In the lab, unstrained TlCu2TaS4 (Ama2) shows a volume of 23.07 Å³/atom (diffraction).
Task: estimate the CHGNet 0.3.0 (machine-learned potential) result for TlCu$_2$TaS$_4$ (space group #40) (+2.4% (001) biaxial strain).
Answer: V/N 25.9 Å3/atom

Task: estimate the PBEsol+D3 result for CuAu-ordered AlGaN$_2$ (-1% (001) biaxial strain).
Answer: theoretical minimum direct energy gap 2.948 eV

Q: What does rigid-ion Morse (force field) give for Mg$_3$ZnO$_4$ (space group #156) (+1.5% (11-20) biaxial strain)?
A: The strain-induced change in total energy is 2.184 meV per atom and the ⟨σ$_∥$⟩ (tension positive) is 2.049 GPa.

Q: What does DFT (PBE) give for Nb$_7$Ni$_6$ (space group #166) (+2% (0001) biaxial strain)?
A: The D(E) averaged from about 0.4 eV below to about 0.4 eV above E$_F$ is 1.116 states/eV per atom, the strain-induced change in total energy is 12.26 meV per atom and the ⟨σ$_∥$⟩ (tension positive) is 6.633 GPa.

Q: What does DFT (PBE) give for SmLa (space group #123)?
A: The D(E) averaged from about 0.2 eV below to about 0.2 eV above E$_F$ is 4.173 states/eV per atom, the Fermi velocity averaged over the Fermi surface is 1.367 10⁵ m/s, the DOS spin polarization near E$_F$ is 68.11 % and the maximum atom-resolved spin moment is 5.739 Bohr magnetons.

Q: What does DFT (r2SCAN) give for boron nitride (space group #216) (uniaxially strained by +2.4% along [110], zero transverse strain)?
A: The strain-induced change in total energy is 9.664 meV per atom and the uniaxial stress (+ tensile, − compressive) is 21.32 GPa.

Task: estimate the DFT (PBEsol) result for cubic calcium ruthenium trioxide (space group #221) (fixed SrRuO$_3$ cell).
Answer: net spin moment 0.38 μB/atom

Task: estimate the DFT (PBEsol) result for SnSiO$_4$ (space group #173).
Answer: hole effective mass (harmonic mean over directions) 3.017 m₀

Q: What does MACE-MPA-0 (machine-learned potential) give for InAu$_7$O$_4$ (space group #12)?
A: The ΔH$_f$ is -0.12 eV/atom.

Task: estimate the GFN1-xTB (tight binding) result for Al3PAs2 (space group I-4m2) (remark: without LO-TO splitting).
Answer: highest Γ-point phonon frequency 401 cm-1

As measured, HfO2 (P21/c) has a highest zone-centre phonon of 773 cm⁻¹ (Raman scattering).
Task: estimate the DFT (PBE) result for cubic HfO2 (space group Fm-3m) (remark: without LO-TO splitting).
Answer: highest Γ-point phonon frequency 571 cm-1

Task: estimate the DFT (PBEsol) result for alpha2-trititanium aluminide (-2.25% biaxial strain in (0001), no Poisson relaxation).
Answer: strain-induced change in total energy 16.71 meV per atom and ⟨σ$_∥$⟩ (tension positive) -7.245 GPa

Task: estimate the SevenNet-0+D3(BJ) (machine-learned potential) result for YAlO3 (space group R-3c) (+2.25% biaxial strain in the (0001) plane, other dimensions held).
Answer: strain-induced change in total energy 15.88 meV per atom and ⟨σ$_∥$⟩ (tension positive) 10.65 GPa

Q: What does DFT-LDA give for Sr$_2$RuNbO$_6$ (space group #123) (remark: doubtful)?
A: The net spin moment is 0.07 μB/atom.

Task: estimate the PET-OMat-S (machine-learned potential) result for a 2D form of TiPBr (uniaxial strain ε$_{yy}$ = +3%, y in-plane and ⊥ shortest lattice vector).
Answer: strain-induced change in total energy 9.377 meV per atom and in-plane uniaxial stress (+ tensile, − compressive) 3.285 N/m

Experimentally, BiFeO3 (perovskite) has a saturation moment per atom of 0.01 μB (in a saturating field, 5 K, weak ferromagnetism of canted antiferromagnet, epitaxial film, SQUID magnetometry).
Q: What does RPBE give for α-bismuth iron oxide (-4.5% biaxial strain in (0001), no Poisson relaxation) (remark: not the ground state)?
A: The net spin moment is 0.62 μB/atom.

Q: What does MACE-MPA-0 (machine-learned potential) give for SnGe$_2$ (space group #12) (+2% (001) biaxial strain)?
A: The strain-induced change in total energy is 4.999 meV per atom and the ⟨σ$_∥$⟩ (tension positive) is 1.443 GPa.

Task: estimate the DFT (r2SCAN) result for Zn2SeTe (space group Pm) (-2.25% biaxial strain in the (001) plane, other dimensions held).
Answer: nearest-neighbor distance averaged over all atoms 2.469 Å, minimum first-shell coordination distance d$_{min}$ of Te 2.572 Å and maximum first-shell Te–neighbour separation r$_{max}$ 2.606 Å

Q: What does DFT (r2SCAN) give for ThRu$_3$Si$_2$ (space group #191) (+3% (11-20) biaxial strain)?
A: The unit cell dimension a is 5.737 Å, the lattice constant c is 3.667 Å, the ρ$_{calc}$ is 9.667 g/cm3, the nearest-neighbor distance averaged over all atoms is 2.578 Å, the minimum first-shell coordination distance d$_{min}$ of Th is 3.229 Å and the maximum first-shell Th–neighbour separation r$_{max}$ is 3.667 Å.

Measurements on unstrained SiO2 (P42/mnm) find an optical gap of 8.75 eV (single crystal, 290 K, optical absorption threshold).
Task: estimate the GLLB-SC result for alpha-quartz SiO2 (space group P3121) (+2% uniaxial strain along [0001], other dimensions held).
Answer: theoretical minimum direct energy gap 10.00 eV

Q: What does DFT-LDA give for a 2D form of cobalt dichloride (both in-plane lattice constants changed by +3.6%) (remark: without LO-TO splitting)?
A: The highest Γ-point phonon frequency is 245 cm-1.

Experiment gives PtS2 (P-3m1) a volume of 18.26 Å³/atom (diffraction).
Task: estimate the rev-vdW-DF2 result for 1T-platinum disulphide.
Answer: V/N 18.1 Å3/atom

Experimentally, Mo0.25W0.75S2 (alloy, P63/mmc) has a band gap of 2.27 eV (1 layer, 300 K, scanning tunnelling spectroscopy).
Task: estimate the PBE+D3(BJ) result for W3MoS8 (space group Imm2).
Answer: theoretical minimum direct energy gap 1.516 eV

Q: What does PET-OMat-S (machine-learned potential) give for MoCSi (space group #107) (+1.6% (001) biaxial strain) (remark: without LO-TO splitting)?
A: The highest Γ-point phonon frequency is 468 cm-1.